Computed values

rubidium metaphosphate (P21/c, #14)
functional: r2SCAN+rVV10
formation energy: -2.49 eV/atom
experiment: formation enthalpy -1237 kJ/mol (298.15 K, National Bureau of Standards evaluation of decomposition pressures)

Ac2GeI2 (R-3m)
functional: r2SCAN+rVV10
volume: 41.2 Å³/atom

Cs4Au2O (I4/mmm, #139)
functional: r2SCAN
density: 5.19 g/cm³
energy above competing phases: 50 meV/atom
cohesive energy: 2.43 eV/atom

Cs2EuMg2Te4 (Ibam)
functional: PBE
volume: 44.0 Å³/atom

HfTa2B7 (C2/m, #12)
functional: r2SCAN
formation energy: -0.72 eV/atom

Hf2SnO6 (P21/c, #14)
functional: r2SCAN
density: 9.04 g/cm³
cohesive energy: 6.77 eV/atom

calcite-type nickel carbonate
functional: B3LYP
formation energy: -1.50 eV/atom
experiment: formation enthalpy -694.5 kJ/mol (298.15 K)

cubic cesium tin trichloride (Pm-3m, #221)
functional: r2SCAN+rVV10
calculated band gap: 0.81 eV
experiment: band gap 2.83 eV (cubic perovskite, powder, 300 K, UV-visible diffuse reflectance)

SrP2O4F4 (P4/nbm, #125)
functional: r2SCAN+rVV10
volume: 14.2 Å³/atom

monoclinic holmium(III) oxide
functional: PBEsol
density: 9.50 g/cm³
experiment: Ho2O3 (cubic, Ia-3): density 8.41 g/cm³ (theoretical density)

Na3O(NO2) (Amm2, #38)
functional: PBE
volume: 14.6 Å³/atom

As2P2Te (P21)
functional: r2SCAN
net magnetic moment: 0.00 μB/atom

rubidium tetrafluoroborate (F-43m, #216)
functional: r2SCAN
density: 2.60 g/cm³
energy above competing phases: 91 meV/atom
cohesive energy: 4.91 eV/atom

LuS2 (P21/c, #14)
functional: HSE06
calculated least direct gap: 2.27 eV
density: 6.90 g/cm³
energy above competing phases: 85 meV/atom

Mn2RhPt2 (I4mm, #107)
functional: PBE
volume: 14.3 Å³/atom

CdI2-type zirconium diselenide
functional: HSE06
calculated band gap: 1.05 eV
experiment: band gap 1.1 eV (1T)